Computed values

We ran r2SCAN+rVV10 on Mn2 Rb1 Sc1 Te4 (Cmme, orthorhombic) and found that its maximum altermagnetic splitting ΔE_max is 0.43 eV, its mean altermagnetic spin-splitting energy ⟨ΔE⟩ is 0.091 eV and its stabilization energy of the best altermagnetic state over the best non-altermagnetic state is 1.4 meV per magnetic atom.
We ran r2SCAN+rVV10 on Cl6 Cs2 Lu1 Na1 (R-3m, rhombohedral) and found that its mass density is 3.76 g/cm3, its signed distance to the hull of all other phases (positive above) is 17 meV per atom and its E_coh per atom is 4.02 eV atom⁻¹.
When Fe1 Lu2 O4 (I41/amd, tetragonal) is calculated with r2SCAN+U, the maximum atomic magnetic moment μ_max is 3.45 μB, the magnetization is 0.00 T and the energetic preference for ferromagnetism over the lowest-lying alternative ordering is -2 meV per magnetic atom.
When Na2TeO3 (Cmc21) is calculated with DFT (r2SCAN), the cell volume per atom is 17 Å^3/atom. In experiments on Na2TeO3 (P21/c), the volume is 14.67 Å³/atom (diffraction).
When Ag1 F1 Sr1 Te1 (P4/nmm, tetragonal) is calculated with hybrid DFT (HSE06), the computed minimum direct band gap is 2.22 eV.
When Lu2VO5 (C2/m) is calculated with DFT (r2SCAN), the magnetic moment is 0.0 μB per atom.
We ran r2SCAN+U on BaErFe4O7 (C2) and found that its cell volume per atom is 14 Å^3/atom.
We ran DFT (r2SCAN) on Gd1 P1 Pt3 (P4/nmm, tetragonal) and found that its mass density is 14.55 g/cm3, its signed distance to the hull of all other phases (positive above) is -27 meV per atom, its E_coh per atom is 5.97 eV atom⁻¹ and its electronic density of states at the Fermi level N(EF) is 0.41 per eV per atom.
We ran DFT-PBE on WMo2Rh6Zn (P21/m) and found that its cell volume per atom is 14 Å^3/atom.
When RhBiSb (P21/c) is calculated with DFT (r2SCAN), the E_f is -0.4 eV atom⁻¹.
We ran r2SCAN+rVV10 on Au1 Li1 Se1 (Cmme, orthorhombic) and found that its magnetic moment is 0.0 μB per atom.
We ran DFT (r2SCAN) on As1 Mn2 Ti1 (Cmcm, orthorhombic) and found that its E_f is -0.5 eV atom⁻¹.